First-principles data

Task: estimate the LDA result for GeBiGaS₄ (I4̄m2).
Answer: volume 20.6 Å³ per atom

Task: estimate the GGA-PBEsol result for NiPdCoFe₃ (Cm) (uniaxial [001] strain of +2.4%).
Answer: volume 11.7 Å³ per atom

Q: What does GGA-PBEsol give for HfSn3Se8 (I-42m)?
A: The volume is 24.9 Å³ per atom.

Task: estimate the GGA-PBEsol result for Sn5Ga3 (R-3m).
Answer: volume 23.7 Å³ per atom

Task: estimate the GGA-PBEsol result for Al₄CuRh (I422) (uniaxial [001] strain of +2.4%).
Answer: volume 15.1 Å³ per atom

Q: What does r²SCAN give for Ni₄PtPd₂Fe (P4mm) (uniaxial [001] strain of +0.75%)?
A: The volume is 12.6 Å³ per atom.

Q: What does GGA-PBE give for Co3Ni2Si10 (C2/m) (-1.5% uniaxial strain along [010])?
A: The volume is 12.9 Å³ per atom.

Task: estimate the PET-OMat-S (machine-learned potential) result for rhombohedral Sb.
Answer: volume 32.0 Å³ per atom
In the lab, it shows a volume of 30.21 Å³/atom (299 K, diffraction).

Task: estimate the GGA-PBEsol result for SnGeO₄ (Cmmm) (biaxially strained by -0.5% in the (001) plane).
Answer: volume 10.7 Å³ per atom

Task: estimate the PET-OMat-S (machine-learned potential) result for RhBaSrO₄ (I4mm).
Answer: volume 14.9 Å³ per atom

Q: What does r²SCAN give for NbTa₃C₄ (C2/m) (biaxially strained by +1% in the (001) plane)?
A: The volume is 11.3 Å³ per atom.

Q: What does PBE+D3(BJ) give for NbMoS4 (P-6m2)?
A: The volume is 17.9 Å³ per atom.

Task: estimate the r²SCAN result for CuPt (P3m1).
Answer: volume 13.7 Å³ per atom

Q: What does GGA-PBE give for GeSi2N4 (Pm)?
A: The volume is 11.3 Å³ per atom.

Q: What does SevenNet-l3i5 (machine-learned potential) give for Al3As2Sb (P3m1)?
A: The volume is 25.9 Å³ per atom.

Task: estimate the GFN1-xTB (tight binding) result for Al4SbP3 (P-43m).
Answer: volume 22.1 Å³ per atom